Calculated properties

At the GFN1-xTB (tight binding) level, C₂Ge₂Si₃Ta (space group No. 156) shows a volume per atom of 15.3 Å^3/atom.
According to r2SCAN, ordered Mg₀.₅Hg₀.₅S (space group No. 123) has a mean density of states in a window of roughly ±0.2 eV centred on EF of 0.190 states/eV per atom and an average Fermi velocity of 5.270 10⁵ m/s.
At the r2SCAN level, AlInO₆Zn₃ (space group No. 160) (biaxially strained by +1% in the (0001) plane, cell otherwise fixed) shows a mean nearest-neighbour (NN) spacing of 1.962 Å, a minimum first-shell distance around O of 1.876 Å and a longest center-to-vertex distance in the O coordination polyhedron of 2.195 Å.
At the MACE-MPA-0 (machine-learned potential) level, Ti2SiGe3 (space group C222) (-2% biaxial strain in the (001) plane) shows an elastic strain energy of 11.27 meV per atom and an average of the two in-plane principal stresses (tension taken as positive) of -6.054 GPa.
At the PBE level, hexagonal Na3Bi (space group P63/mmc) shows an incompressibility of 18 GPa.
Measurements on unstrained AlLaO3 (R-3c) find a band gap of 5.6 eV (single crystal, optical measurement). According to r2SCAN, cubic AlLaO₃ (-1.6% [111] uniaxial strain) has a calculated Eg (direct) of 4.036 eV.
At the PET-MAD-S 1.6 (machine-learned potential) level, wurtzite CdSe (remark: without LO-TO splitting) shows a highest optical phonon frequency at Γ of 183 cm⁻¹.
According to PBE, LaTaO4 (space group Cmc21) (-3.6% biaxial strain in the (001) plane) (remark: doubtful) has a me* of 2.36 mₑ.
At the MACE-MPA-0 (machine-learned potential) level, ordered GaP₀.₂As₀.₈ (space group No. 82) shows an incompressibility of 70 GPa.
At the MACE-MPA-0 (machine-learned potential) level, O₂Zr (space group No. 137) (+2.4% [001] uniaxial strain) shows an elastic strain energy of 4.956 meV per atom and a uniaxial stress (+ tensile, − compressive) of 5.322 GPa.
At the PBE+rVV10L level, Al₂S₄Zn (space group No. 227) (-0.8% [110] uniaxial strain) shows a mh* (harmonic average over directions) of 0.623 mₑ.
At the PBE level, phenacite-type Ge₃N₄ ((0001) plane strained biaxially by +0.75%) (remark: doubtful: it includes the strain energy of another functional's geometry) shows an elastic strain energy of -5.413 meV per atom.
According to PET-OMat-S (machine-learned potential), ordered Ta₀.₅Nb₀.₅Ru (space group No. 123) ((001) plane strained biaxially by +0.8%) has a volume per atom of 16.3 Å^3/atom.
According to MACE-MPA-0 (machine-learned potential), CdO₄SnZn (space group No. 74) (-1.5% [100] uniaxial strain) has an elastic strain energy of 0.995 meV per atom and a uniaxial stress (+ tensile, − compressive) of -1.596 GPa.
When KF (Fm-3m) at ambient pressure is measured, the volume is 19.11 Å³/atom (diffraction). At the PET-MAD-S 1.6 (machine-learned potential) level, KF (space group Fm-3m) (at 5 GPa) shows a volume per atom of 16.9 Å^3/atom.
According to PBE, scheelite-type KO₄Ru ((110) plane strained biaxially by +1.5%) has a calculated band gap of 0.00 eV.